DFT results

Ga0.35In0.65TaO4 (P2/c, #13), substitutionally disordered alloy | r2SCAN | volume: 12 Å³ per atom
N5 Zr4 (C2/m, #12) | r2SCAN | volume: 13 Å³ per atom
åkermanite-type Ba2CoGe2O7 | r2SCAN+U | volume: 16 Å³ per atom [experimental value: volume = 16.32 Å³/atom (300 K, diffraction)]
Sn0.933C0.067 (Fd-3m, #227), substitutionally disordered alloy | r2SCAN | volume: 32 Å³ per atom
D1a MoNi4 | r2SCAN | volume: 11 Å³ per atom [experimental value: volume = 11.66 Å³/atom (diffraction)]
L10 TiAl | r2SCAN | volume: 16 Å³ per atom
Ca0.5Y0.5Mo6S8 (R-3, #148), substitutionally disordered alloy | r2SCAN | volume: 18 Å³ per atom
YTi0.5Fe0.5O3 (Pnma, #62), substitutionally disordered alloy | r2SCAN+U | volume: 12 Å³ per atom
népouite (Ni3Si2O5(OH)4) (P31m, #157) | r2SCAN+U+rVV10 | volume: 10 Å³ per atom
Ni2 O5 P1 (I41/amd, #141) | r2SCAN | volume: 10 Å³ per atom
Al1 Ga1 S3 (Cmc21, #36) | r2SCAN+rVV10 | volume: 20 Å³ per atom
CdTe0.371Se0.629 (F-43m, #216), substitutionally disordered alloy | r2SCAN+rVV10 | volume: 31 Å³ per atom
Ir0.254Cu0.746 (Fm-3m, #225), substitutionally disordered alloy | r2SCAN | volume: 12 Å³ per atom
Ga0.633P0.367N (P63mc, #186), substitutionally disordered alloy | r2SCAN (remark: The cell didn't keep the structure that is given, since its atoms moved up to 2.7 Å from their sites, so its values are those of a distorted form; Its mixing energy is beyond any such alloy's, so the calculation probably failed) | volume: 12 Å³ per atom
AgAl0.233Sc0.767O2 (R-3m), random alloy | r2SCAN | volume: 13 Å³ per atom
Cu2CdSnTe3.6S0.4 (I-42m, #121), substitutionally disordered alloy | r2SCAN+rVV10 | volume: 29 Å³ per atom
CrSbSe3 (Pnma) | r2SCAN+rVV10 | volume: 24 Å³ per atom
Ce0.5La0.5Fe2P2 (I4/mmm), random alloy | r2SCAN | volume: 17 Å³ per atom
Lu(OH)2Br (P21/m) | r2SCAN+rVV10 | volume: 12 Å³ per atom
Mg1 Pd2 (Pnma, #62) | r2SCAN | volume: 15 Å³ per atom
P3 Y4 (R-3m, #166) | r2SCAN+rVV10 | volume: 25 Å³ per atom
Be0.5Mn0.5Se (F-43m, #216), substitutionally disordered alloy | r2SCAN | volume: 21 Å³ per atom
Mo0.95Zr0.05Se2 (R3m, #160), substitutionally disordered alloy | r2SCAN+rVV10 | volume: 21 Å³ per atom
Pb3SnTe4 (Pm-3m) | r2SCAN+rVV10 | volume: 34 Å³ per atom